- TiS2 in R-3m: r2SCAN+rVV10 cell volume per atom 21 Å3/atom; vs observed: TiS2 (C2/m): volume = 39.12 Å³/atom (diffraction)
- ScRh₁₆Pt₇(001) surface in Cm: r²SCAN γ_surf 2.4 J m-2
- Bi₂Sn₃Te₆ in R3̄m: r2SCAN+rVV10 Wulff shape elongation 1, flatness of the minimum-surface-energy crystal shape 2.455, relative area of the most exposed facet family in the Wulff construction 51 %, weighted surface energy of the Wulff shape 0.28 J m-2, ΔE_f (5 nm particle) -0.193 eV atom⁻¹, ECS sphericity 0.81
- AgMnF₄ in P2₁/c: r2SCAN+U (remark: the magnetic order is undecided) net magnetization 0.7 μ_B/atom
- BaGa₂B₂O₇ in Cmcm: HSE theoretical band gap 6.0 eV
- BaZrO₃ in R3̄: r²SCAN ρ_calc 5.60 g/cc, energy above the lowest-energy combination of other phases 126 meV atom⁻¹, cohesive energy of the solid 6.72 eV atom⁻¹; vs observed: BaZrO3 (perovskite type, Pm-3m): density = 6.232 g/cm³ (X-ray cell volume)
- 6H-BaFeO₃ in P6₃/mmc: r2SCAN+rVV10 cell volume per atom 12 Å3/atom; vs observed: BaFeO3 (R3m): volume = 13.08 Å³/atom (293 K, diffraction)
- SrLaNi₈B₂ in P6/mmm: DFT-LDA net magnetization 0.0 μ_B/atom
- Mg₃BiSb in P3m1: r²SCAN cell volume per atom 27 Å3/atom
- Sc₂In₄O₉ in P3̄c1: a search for hops corrected in HSE06 (with a learned potential, which alone relaxed some or all structures) (remark: here with no correction for the supercell's size) O vacancy migration barrier for 3D diffusion (HSE06) 0.95 eV
- Sr₁₆Ge₇VO₃₂ in P1: r2SCANh formation energy per atom -2.8 eV atom⁻¹
- Er₂OsAl₃ in P6₃/mmc: r²SCAN (remark: 4f moments left out) net magnetization 0.0 μ_B/atom